Computed values

DFT-PBE predicts that Al2SrGe2 in P-3m1 (same cell size and shape as SrAl2Si2) has a D(E) averaged from about 0.2 eV below to about 0.2 eV above E_F of 0.110 states/eV per atom.

revTPSS predicts that RuVN in P4/nmm has a D(E) averaged from about 0.2 eV below to about 0.2 eV above E_F of 0.763 states/eV per atom.

DFT-PBEsol gives WGe2Ru in Fm-3m a D(E) averaged from about 0.2 eV below to about 0.2 eV above E_F of 1.115 states/eV per atom, an average Fermi velocity of 3.582 10⁵ m/s, an arithmetic mean of the Voigt and Reuss shear moduli of 50.34 GPa, an isotropic Young's modulus in the Voigt–Reuss–Hill (VRH) scheme of 140.6 GPa, an elastic stiffness coefficient c11 of 332.2 GPa and an elastic stiffness coefficient c12 of 172.9 GPa.

DFT-PBEsol gives LiPt7 in Fm-3m a D(E) averaged from about 0.2 eV below to about 0.2 eV above E_F of 1.061 states/eV per atom.

WC predicts that C54-titanium disilicide (+0.75% uniaxial deformation along [010]) has a D(E) averaged from about 0.2 eV below to about 0.2 eV above E_F of 0.365 states/eV per atom.

PBE+D3(BJ) predicts that LiIn in Pm-3m (on the lattice of LiAg) has a D(E) averaged from about 0.2 eV below to about 0.2 eV above E_F of 0.214 states/eV per atom, an average Fermi velocity of 13.35 10⁵ m/s, a ħω_p (directional average) of 8.379 eV and an orientationally averaged ρλ figure of merit of 9.759 10⁻¹⁶ Ω m².

DFT-r2SCAN gives face-centered cubic aluminium a D(E) averaged from about 0.2 eV below to about 0.2 eV above E_F of 0.357 states/eV per atom, an average Fermi velocity of 15.30 10⁵ m/s, a ħω_p (directional average) of 12.33 eV and an orientationally averaged ρλ figure of merit of 5.399 10⁻¹⁶ Ω m². When Al (Fm-3m) is measured, the plasma energy is 12.3 eV (Drude fit to optical data) and the product of resistivity and mean free path is 7.6 10⁻¹⁶ Ω m² (single crystal, by Fuchs' model, residual resistivity against thickness).

DFT-r2SCAN predicts that NbMoRhAl in P4mm has a D(E) averaged from about 0.2 eV below to about 0.2 eV above E_F of 0.809 states/eV per atom, an average Fermi velocity of 2.882 10⁵ m/s, a ħω_p (directional average) of 4.200 eV, an in-plane Drude plasma frequency of 4.565 eV, an intraband plasma energy for polarisation parallel to the c axis of 3.352 eV and an orientationally averaged ρλ figure of merit of 10.19 10⁻¹⁶ Ω m².

DFT-r2SCAN predicts that B2 ZnAu has a D(E) averaged from about 0.2 eV below to about 0.2 eV above E_F of 0.228 states/eV per atom, an average Fermi velocity of 15.26 10⁵ m/s, a ħω_p (directional average) of 9.642 eV and an orientationally averaged ρλ figure of merit of 8.305 10⁻¹⁶ Ω m².

DFT-PBEsol predicts that GaCu2Ti in Fm-3m has a D(E) averaged from about 0.2 eV below to about 0.2 eV above E_F of 0.409 states/eV per atom, an average Fermi velocity of 5.088 10⁵ m/s, an arithmetic mean of the Voigt and Reuss shear moduli of 50.82 GPa, an isotropic Young's modulus in the Voigt–Reuss–Hill (VRH) scheme of 137.1 GPa, an elastic stiffness coefficient c11 of 174.5 GPa and an elastic stiffness coefficient c12 of 139.9 GPa.

DFT (LDA) predicts that hcp hafnium metal has a D(E) averaged from about 0.2 eV below to about 0.2 eV above E_F of 0.813 states/eV per atom and an average Fermi velocity of 3.794 10⁵ m/s.

AM05 predicts that Al3CuAg in P3m1 has a D(E) averaged from about 0.2 eV below to about 0.2 eV above E_F of 0.283 states/eV per atom.

DFT-PBEsol predicts that LaGa6 in Pm-3m (remark: doubtful: the average over energy may be far from the value at the Fermi level itself, and can even change the other way) has a D(E) averaged from about 0.2 eV below to about 0.2 eV above E_F of 0.895 states/eV per atom.

optB88-vdW gives ordered Sn0.5Ge0.5 in P63mc a D(E) averaged from about 0.2 eV below to about 0.2 eV above E_F of 0.047 states/eV per atom.

DFT (LDA) predicts that AlNiRuTa in P4mm has a D(E) averaged from about 0.2 eV below to about 0.2 eV above E_F of 0.822 states/eV per atom and an average Fermi velocity of 3.486 10⁵ m/s.

DFT-r2SCAN gives B2 CuPd in Pm-3m (under 10 GPa pressure) (remark: doubtful) a D(E) averaged from about 0.2 eV below to about 0.2 eV above E_F of 0.563 states/eV per atom.